* InSiTe3 (space group P-31m), +2.4% biaxial strain in the (0001) plane, other dimensions held: r2SCAN+D3(BJ) calculated smallest direct gap 0.964 eV
* Mg2STe (space group R3m): evGW0@r2SCAN calculated smallest direct gap 3.194 eV
* CdHgO2 (space group R-3m): r2SCANh calculated smallest direct gap 1.569 eV
* Ga3Al4P7 (space group R3m), in the unit cell of Ga3Al4As7: DFT-HSE06 calculated smallest direct gap 2.220 eV
* Na2GeN2 (space group I4/mmm), +0.75% (100) biaxial strain: DFT-HSE06 calculated smallest direct gap 1.608 eV, energy relative to the unstrained cell 0.705 meV/atom, mean in-plane stress, positive in tension 0.898 GPa
* AgMgRhH6 (space group F-43m): DFT-HSE06 calculated smallest direct gap 4.445 eV
* Na2LiAsSe4 (space group I-4): MS2 calculated smallest direct gap 1.436 eV
* GeSi5 (space group P2/m): revM11 calculated smallest direct gap 4.953 eV
* AlB2P2Sb (space group P3m1): r2SCAN+D4 calculated smallest direct gap 0.778 eV
* GeS (germanium monosulfide) (space group R-3m): DFT-HSE06 calculated smallest direct gap 0.780 eV; vs lab value: GeS (Pnma): smallest direct gap = 1.7 eV (single crystal, 20 K, photoreflectance)
* Pb3ZnSn2S6 (space group C2/m): HISS+SOC calculated smallest direct gap 0.760 eV
* GaBP2 (space group P3m1): DFT-PBEsol (remark: doubtful: the gap is so narrow that the bands may be crossed or inverted) calculated smallest direct gap 0.432 eV
* LiMgH3 (space group R3c), +0.75% shear strain between [11-20] and [1-100]: M08-SO calculated smallest direct gap 8.016 eV
* FrRb2Ag3Bi2 (space group R-3m): B1WC calculated smallest direct gap 1.902 eV
* Rb3AuSeS (space group R3c), in the unit cell of K3AuSeS: DFT-PBEsol calculated smallest direct gap 2.337 eV
* MgHgTe2 (space group R3m), in the unit cell of MgCdTe2: DFT-r2SCAN calculated smallest direct gap 0.620 eV